crystal & symmetry & case & method & remark & result & observed \\
\hline
AlB4N5 & R3m & -2% biaxial strain in the (10-10) plane & DFT-PBEsol & - & computed energy gap 2.48 eV & - \\
monoclinic Ga$_{3}$B$_{3}$N$_{5}$As & Cm, monoclinic & lattice fixed to that of Al$_{3}$B$_{3}$N$_{5}$As & DFT-PBEsol & - & m$_{h}$* (harmonic average over directions) 0.382 m_e & - \\
O'3-NaNiO2 & C2/m & - & DFT-PBE & not the ground state & largest single-site spin moment (m$_{max}$) 0.689 μB & ordered moment 1 μB (monoclinic Jahn-Teller distorted layered structure, powder, for Ni, neutron diffraction) \\
tetragonal BaCuSnO$_{4}$ & I4mm, tetragonal & at 8 GPa & DFT (LDA) & - & mean atomic volume 12.5 Å^3/atom & - \\